Simulation summary

| crystal | symmetry | system | theory | remark | result | expt. |
|---|---|---|---|---|---|---|
| NaNO2 (sodium nitrite) | Imm2, no. 44 | - | PET-OMat-S (machine-learned potential) | without LO-TO splitting | highest zone-center phonon 1307 cm-1 | highest zone-centre phonon = 1327 cm⁻¹ (powder, Raman) |
| Cs4Si2As3P | Cm, no. 8 | - | r2SCAN+D4 | - | hole mass (harmonic mean over directions) 0.784 m_e | - |
| CsK4H5 | C2/m | -1.5% biaxial strain in the (001) plane | HSE06 | - | calculated smallest direct gap 3.981 eV | - |
| Ag2CaSrP2 | P-3m1, no. 164 | - | r2SCAN | - | volume 22 Å³/atom | - |
| Zr2HfC2 | R-3m, no. 166 | - | PET-MAD-S 1.6 (machine-learned potential) | - | bulk modulus 121 GPa | - |
| RuCu3 | Cmmm | - | r2SCAN | doubtful | mean Fermi velocity 6.002 10⁵ m/s | - |
| MgTaCo2 | P4/mmm | +0.8% biaxial strain in the (001) plane | r2SCAN | - | strain normal to the (001) plane -0.488 % | - |
| chalcopyrite AlGaN2 | - | - | HSE06 | - | calculated band gap 4.2 eV | - |
| GaInAu2O4 | P-6m2, no. 187 | - | PET-MAD-S 1.6 (machine-learned potential) | without LO-TO splitting | highest zone-center phonon 677 cm-1 | - |
| GeSi3 | P-4m2, no. 115 | under 6 GPa | GW (G0W0@PBE) | - | calculated smallest direct gap 1.010 eV | - |
| PoTe3Se8 | P2/m, no. 10 | - | PET-MAD-S 1.6+D3(BJ) (machine-learned potential) | - | bulk modulus 30 GPa | - |
| cuprite (cuprous oxide) | - | sheared by +1.5% between the [110] and [001] axes | HSE06 | - | lowest optical phonon at the zone centre (negative if imaginary) 90.94 cm⁻¹ | - |
| half-Heusler CoTiAs | F-43m, no. 216 | - | PBEsol | - | static dielectric constant 29 | - |
| Ga6InP7 | R3m, no. 160 | under 4 GPa | HSE06 | - | calculated smallest direct gap 2.116 eV | - |
| YWN3 | R3c | - | r2SCAN | - | lowest optical phonon at the zone centre (negative if imaginary) 129.6 cm⁻¹; mean electronic relative permittivity 10.87; long-wavelength refractive index (mean over directions) 3.296 | - |
| AgPdSc2 | Fm-3m, no. 225 | - | HSEsol | - | volume 18 Å³/atom | - |
| MgCdGe2P4 | I-4 | - | PET-OMat-S (machine-learned potential) | - | elastic constant C44 45.86 GPa; Poisson's ratio (Hill average) 0.271; longitudinal speed of sound in a polycrystal 5.435 km/s; transverse speed of sound in a polycrystal 3.049 km/s; elastic Debye temperature 356.2 K | - |
| CuPdSr2As2 | P-6m2, no. 187 | - | HSE06 | - | formation energy -1.0 eV/atom | - |
| V3Te2 | I4/mmm, no. 139 | - | optB88-vdW | doubtful: it includes the strain energy of another functional's geometry | formation energy -0.2 eV/atom | - |
| In7P2As2Sb3 | R3m, no. 160 | -1.2% [0001] uniaxial strain | r2SCAN | - | lowest optical phonon at the zone centre (negative if imaginary) 22.84 cm⁻¹ | - |
| TiGeO4 | Cmmm | - | PBEsol | - | lowest optical phonon at the zone centre (negative if imaginary) 110.7 cm⁻¹ | - |
| IrAuO2 | P63/mmc, no. 194 | - | SG4 | - | elastic constant C13 173.6 GPa; elastic constant C33 322.9 GPa; elastic constant C44 25.85 GPa; Poisson's ratio (Hill average) 0.401; longitudinal speed of sound in a polycrystal 4.361 km/s; transverse speed of sound in a polycrystal 1.776 km/s | - |
| PdKRbH2 | I4mm, no. 107 | - | PBEsol on HSE06 bands+SOC | - | electron mobility at 300 K (mean over directions) 47.41 cm²/(V s); electron mobility at 300 K (in the basal plane) 59.73 cm²/(V s); electron mobility at 300 K (along c) 22.77 cm²/(V s) | - |
| Zn4Co2Mn | R-3m, no. 166 | - | PBEsol | - | elastic constant C13 54.41 GPa; elastic constant C33 261.1 GPa; elastic constant C44 44.18 GPa; largest spin moment on one atom 2.901 μB; Poisson's ratio (Hill average) 0.341; longitudinal speed of sound in a polycrystal 4.932 km/s | - |